GGA-PBEsol predicts that hexagonal HfZrMn<sub>4</sub> in P6<sub>3</sub>mc, no. 186 has a total magnetic moment per atom of 0.29 Bohr magnetons per atom.
GGA-PBE gives a (11-20)-oriented trigonal HfWC surface in P3m1, no. 156 (6.2 Å film) a mean density of states in a window of roughly ±0.2 eV centred on E<sub>F</sub> of 0.639 states/eV per atom.
r²SCAN predicts that monoclinic Cd<sub>2</sub>Zn<sub>4</sub>S<sub>3</sub>Se<sub>3</sub> in Cm, no. 8 has a hole conductivity effective mass (directional harmonic mean) of 0.342 m_e.
PET-OMat-S+D3(BJ) (machine-learned potential) gives a sheet of β-GaS (3 layers) a cleaving energy of 0.30 J m⁻².
GGA-PBEsol predicts that substitutional Mg on the Al site (MgAl) (site 5 of 5) in trigonal InAl<sub>5</sub>N<sub>6</sub> in P3m1, no. 156 (6.67% Mg) (remark: doubtful) has a cell spin magnetic moment of 0.290 Bohr magnetons and a maximum site-projected spin moment of 0.039 Bohr magnetons.
GGA-PBEsol predicts that a (010)-oriented orthorhombic FeGeSi surface in Ima2, no. 46 (8.5 Å film) has a mean density of states in a window of roughly ±0.2 eV centred on E<sub>F</sub> of 0.620 states/eV per atom, a spin polarization around the Fermi energy of -14.34 % and a maximum site-projected spin moment of 1.155 Bohr magnetons.
GGA-PBE predicts that monoclinic HfTiO<sub>4</sub> in P2/c, no. 13 has a shortest interatomic distance d<sub>min</sub> of 1.928 angstrom.
revTPSS gives a (010)-oriented orthorhombic CsPbBr<sub>3</sub> surface in Pnma, no. 62 (4.5 Å film) a calculated band gap of 4.05 eV.
GGA-PBEsol predicts that substitutional O on the N site (ON) (site 4 of 5) in monoclinic Ga<sub>3</sub>Al<sub>2</sub>N<sub>5</sub> in Cm, no. 8 (10% O) has a calculated largest spacing between adjacent energy levels near the Fermi level of 2.080 eV and a calculated energy of the lowest unoccupied state relative to the highest occupied state of 0.000 eV. In the lab, Al0.4Ga0.6N (alloy, wurtzite, P63mc) shows a band gap of 4.22 eV (film, 295 K, optical transmission).
GGA-PBE predicts that a (100)-oriented tetragonal MgIn<sub>3</sub> surface in I4/mmm, no. 139 (6.9 Å film) has a work function φ of 3.98 eV.
PET-OMat-S (machine-learned potential) predicts that orthorhombic Ta<sub>4</sub>WC<sub>5</sub> in Immm, no. 71 (remark: without LO-TO splitting) has an ω<sub>max</sub>(Γ) of 638 1/cm.
GGA-PBEsol predicts that the (10-10) surface of ScAgGe in P-62m (3.9 Å film) has a mean density of states in a window of roughly ±0.2 eV centred on E<sub>F</sub> of 1.077 states/eV per atom.
r²SCAN predicts that a neutral native S interstitial (S<sub>i</sub>) in monoclinic CdZn<sub>3</sub>S<sub>3</sub>Se in Cm, no. 8 (32-atom cell) has a calculated largest spacing between adjacent energy levels near the Fermi level of 1.756 eV and a calculated energy of the lowest unoccupied state relative to the highest occupied state of 1.756 eV.
rev-vdW-DF2 gives a sheet of CdMnCl4 in C2/m (1 layer) a formation energy from the elements of -1.14 eV/atom.
EAM (force field) predicts that monoclinic Ni<sub>3</sub>Al<sub>4</sub> in C2/m, no. 12 has a volume of 13.9 Å3/atom.
revPBE+D3(BJ) predicts that a sheet of hexagonal GaSe in P-6m2, no. 187 (4 layers) has an electron affinity χ of 3.93 eV. As measured, GaSe (phase not stated) has an electron affinity of 3.35 eV.
HSE06@PBE gives hexagonal WSeTe in P6<sub>3</sub>mc, no. 186 a calculated band gap of 1.17 eV.
PET-MAD-S 1.6 (machine-learned potential) predicts that a (11-20)-oriented rhombohedral Ga<sub>5</sub>PAs<sub>4</sub> surface in R3m, no. 160 (6.0 Å film) has a surface formation energy of 0.75 J m⁻².
r²SCAN gives substitutional P on the C site (PC) (site 2 of 2) in monoclinic TaNbC in Cm, no. 8 (16.7% P) an a of 5.497 angstrom, a b of 9.523 angstrom, a c of 5.015 angstrom, an average bond length at the dopant site (6 nearest neighbors) of 2.374 angstrom and a per-atom volume change ΔV/V<sub>0</sub> of 4.680 %.
GGA-PBE predicts that a (111)-oriented antifluorite Mg<sub>2</sub>Sn surface in Fm-3m, no. 225 (11.8 Å film) has a surface formation energy of 0.44 J m⁻².
r²SCAN+rVV10 gives a sheet of tetragonal PbO (2 layers) a calculated band gap of 2.32 eV. When bulk PbO (α-PbO litharge, tetragonal, P4/nmm) is measured, the band gap is 1.92 eV.
GGA-PBE gives hexagonal Sc<sub>4</sub>InGa in P-6m2, no. 187 a mean density of states in a window of roughly ±0.2 eV centred on E<sub>F</sub> of 1.345 states/eV per atom, a Voigt–Reuss–Hill shear modulus of 38.35 GPa, a Young's modulus (Voigt–Reuss–Hill average) of 97.14 GPa, a stiffness matrix element C11 of 121.5 GPa, a stiffness matrix element C12 of 66.10 GPa and a stiffness matrix element C13 of 30.61 GPa.
RPBE gives trigonal CSi<sub>3</sub> in P3m1, no. 156 (remark: doubtful: it includes the strain energy of another functional's geometry) a formation energy from the elements of 0.29 eV/atom.
rVV10 predicts that a (101) film of RbInTe<sub>2</sub> (about 8 Å thick, with Au for the outermost Rb) has an electron affinity χ of 4.13 eV.